Simulation summary

Experimentally, Cu (Fm-3m) at ambient pressure has a volume of 11.79 Å³/atom (293 K, diffraction). Calculations on Cu [Fm-3m] (at 16 GPa) with DFT (r2SCAN) yield a cell volume per atom of 10.5 Å³/atom.

Experimentally, Ag (P63/mmc) has a volume of 17.81 Å³/atom (diffraction). Calculations on hcp elemental silver [P63/mmc] with DFT (PBE) yield a cell volume per atom of 18.1 Å³/atom.

With PET-OMAD-S (machine-learned potential), we obtain for Mg3PbSe4 [Pm-3m] a cell volume per atom of 22.8 Å³/atom.

Calculations on CsRbI2 [P4/mmm] with SCAN yield a cell volume per atom of 54.4 Å³/atom.

In the lab, LiAlO2 (P41212) at ambient pressure shows a volume of 10.52 Å³/atom (diffraction). With rSCAN, we obtain for layered alpha-lithium metaaluminate (4.5 GPa) a cell volume per atom of 7.7 Å³/atom.

Measurements on K3AuO (Pm-3m) at ambient pressure find a volume of 28.78 Å³/atom (diffraction). With DFT (PBEsol), we obtain for antiperovskite potassium auride oxide (3 GPa) a cell volume per atom of 25.3 Å³/atom.

As measured, CdTe (F-43m) at ambient pressure has a volume of 34.01 Å³/atom (diffraction). With r2SCAN+rVV10, we obtain for cubic cadmium(II) telluride (4 GPa) a cell volume per atom of 32.2 Å³/atom.

With PET-OMAD-S (machine-learned potential), we obtain for In3Sb2As [P3m1] a cell volume per atom of 32.4 Å³/atom.

As measured, NaRhO2 (R-3m) has a volume of 10.75 Å³/atom (diffraction). With DFT (PBEsol), we obtain for O3-NaRhO2 a cell volume per atom of 10.7 Å³/atom.

In the lab, ZrPtGe (Pnma) shows a volume of 16.91 Å³/atom (295 K, diffraction). Calculations on ZrPtGe [F-43m] with PET-OMAD-S (machine-learned potential) yield a cell volume per atom of 19.2 Å³/atom.

In the lab, NaScO2 (R-3m) at ambient pressure shows a volume of 11.77 Å³/atom (diffraction). Calculations on O3-NaScO2 (8 GPa) with WC yield a cell volume per atom of 10.9 Å³/atom.

With DFT (LDA), we obtain for Y4PS3 [Pm-3m] a cell volume per atom of 20.2 Å³/atom.

Calculations on HfNiGe [F-43m] with PET-OMAD-S (machine-learned potential) yield a cell volume per atom of 16.2 Å³/atom.

Calculations on AgAl3 [I4/mmm] with DFT (PBEsol) yield a cell volume per atom of 16.4 Å³/atom.

Experiment gives ZnSe (F-43m) at ambient pressure a volume of 22.55 Å³/atom (diffraction). Calculations on zinc blende ZnSe [F-43m] (3 GPa) with DFT (PBEsol) yield a cell volume per atom of 21.4 Å³/atom.

Measurements on NbIr (P4/mmm) find a volume of 15.68 Å³/atom (diffraction). Calculations on L10 NbIr with DFT (r2SCAN) yield a cell volume per atom of 15.8 Å³/atom.

Measurements on unstrained Rb (Im-3m) find a volume of 87.10 Å³/atom (5 K, diffraction). With DFT (r2SCAN), we obtain for body-centered cubic elemental rubidium ((111) biaxial strain, ε = +1.6%) a cell volume per atom of 97.0 Å³/atom.

Calculations on NiAl2 [Cmcm] with PET-OMAD-S (machine-learned potential) yield a cell volume per atom of 13.1 Å³/atom.

With DFT (PBEsol), we obtain for rock salt tin monoarsenide a cell volume per atom of 23.3 Å³/atom.

Experimentally, unstrained GaN (P63mc) has a volume of 11.52 Å³/atom (diffraction). Calculations on wurtzite gallium(III) nitride [P63mc] ((0001) biaxial strain, ε = -0.75%) with AM05 yield a cell volume per atom of 11.2 Å³/atom.

Measurements on PtIn2 (Fm-3m) find a volume of 21.37 Å³/atom (diffraction). With PET-OMAD-S (machine-learned potential), we obtain for fluorite-type PtIn2 a cell volume per atom of 21.6 Å³/atom.

With PET-OMAD-S (machine-learned potential), we obtain for AlB2P2As [I-4m2] (uniaxial strain ∥ [001]: +1%) a cell volume per atom of 15.0 Å³/atom.

As measured, TiO2 (I41/amd) at ambient pressure has a volume of 11.17 Å³/atom (diffraction). Calculations on anatase TiO2 [I41/amd] (at 3 GPa) with Buckingham (force field) yield a cell volume per atom of 11.1 Å³/atom.

With DFT (PBE), we obtain for rock-salt HfC [Fm-3m] (+1.5% uniaxial strain along [001]) a cell volume per atom of 12.7 Å³/atom.